Simulation summary

Y2HfO5 [Cmcm] by DFT-r2SCAN → calculated E_gap 4.74 eV
B19 TiAu [Pmma], (001) in-plane biaxial strain of +0.5% by DFT-r2SCAN → calculated E_gap 0.00 eV
ordered In0.5Al0.5Sb0.25As0.75 [P-4m2] by SCAN0 → calculated E_gap 1.90 eV
Co2PtNi [I4/mmm], -3% biaxial strain in the (100) plane, other dimensions held by DFT-HSE06 → calculated E_gap 0.00 eV
Ta2NbWRu2 [Cmmm], -1.5% uniaxial strain along [001] by optB88-vdW → calculated E_gap 0.00 eV
V3Pd2 [I4/mmm] by HSE12s → calculated E_gap 0.00 eV
Rb2LiIrBr6 [P-3m1] by GW (G₀W₀@PBE) → calculated E_gap 3.44 eV
AgTlSSe [I212121] by DFT-HSE06 → calculated E_gap 0.32 eV
CuZnHgBS4 [I-4] by DFT-HSE06 → calculated E_gap 1.92 eV
KInCl4 [I41/a] by DFT-r2SCAN → calculated E_gap 4.16 eV
La2PdZnAs2O2 [P-4m2], uniaxial [100] strain of +0.8% by MS-B86bl → calculated E_gap 0.00 eV
NbIrAl2 [P4/mmm] by r2SCAN-L → calculated E_gap 0.00 eV
WMo2 [P4/nmm] by LAK → calculated E_gap 0.00 eV
rhombohedral WS2 by rev-vdW-DF2 → calculated E_gap 0.98 eV; vs expt.: optical gap = 2.07 eV (3R)
zinc-blende PbS by TPSS → calculated E_gap 1.01 eV; vs expt.: PbS (Fm-3m): band gap = 0.4 eV (298 K)
NbWB [Cmcm] by PBEsol+DMFT → calculated E_gap 0.00 eV
BaMgSbH [P3m1] by DFT-HSE06 → calculated E_gap 2.27 eV
CdMn2ZrO6 [R3] by GW (G₀W₀@r2SCAN) → calculated E_gap 2.06 eV
polar orthorhombic HfO2 [Pca21] by TASK → calculated E_gap 5.77 eV; vs expt.: HfO2 (amorphous): band gap = 5.7 eV (electron energy loss spectroscopy)
YAl2N3 [Cmc21], lattice fixed to that of InAl2N3 by DFT-HSE06 → calculated E_gap 3.73 eV
ordered MgGe0.5Si0.5N2 [I-4] by DFT-HSE06 → calculated E_gap 4.78 eV
GeSe2 [R-3m] by HSE06+D3(BJ) (remark: doubtful: it relaxed to a cell whose proportions differ from the given one's by over 8%) → calculated E_gap 0.00 eV; vs expt.: GeSe2 (amorphous): optical gap = 2.2 eV (optical absorption)
r-BN [R3m], uniaxial [11-20] strain of -2% by DFT-HSE06 → calculated E_gap 5.31 eV; vs expt.: unstrained BN (3-layer polytype, R3m): optical gap = 5.95 eV (8 K, micro-photoluminescence)
AuGaSe2 [P42/m], ε_biax = +2% in the (110) plane, all other strains zero by TPSS → calculated E_gap 2.46 eV
AlB4N4P [R3m] by mBEEF → calculated E_gap 0.21 eV
RbK2NaCl4 [P2/m] by DFT-HSE06 → calculated E_gap 6.14 eV
Hg2ZnSe2Te [I-4m2] by LMBJ → calculated E_gap 0.49 eV
CaAsPN4 [Cc] by DFT-r2SCAN → calculated E_gap 3.54 eV
ordered BeZnS1.75Se0.25 [P3m1] by DFT-HSE06 → calculated E_gap 3.85 eV
ordered Mo0.75W0.25O3 [P1], (001) in-plane biaxial strain of +1.5% by HISS+SOC → calculated E_gap 3.42 eV
Au7Cu [Fm-3m] by DFT (LDA) → calculated E_gap 0.00 eV
ordered RuGe0.5Sn0.5 [P4/mmm] by PBEsol+DMFT → calculated E_gap 0.00 eV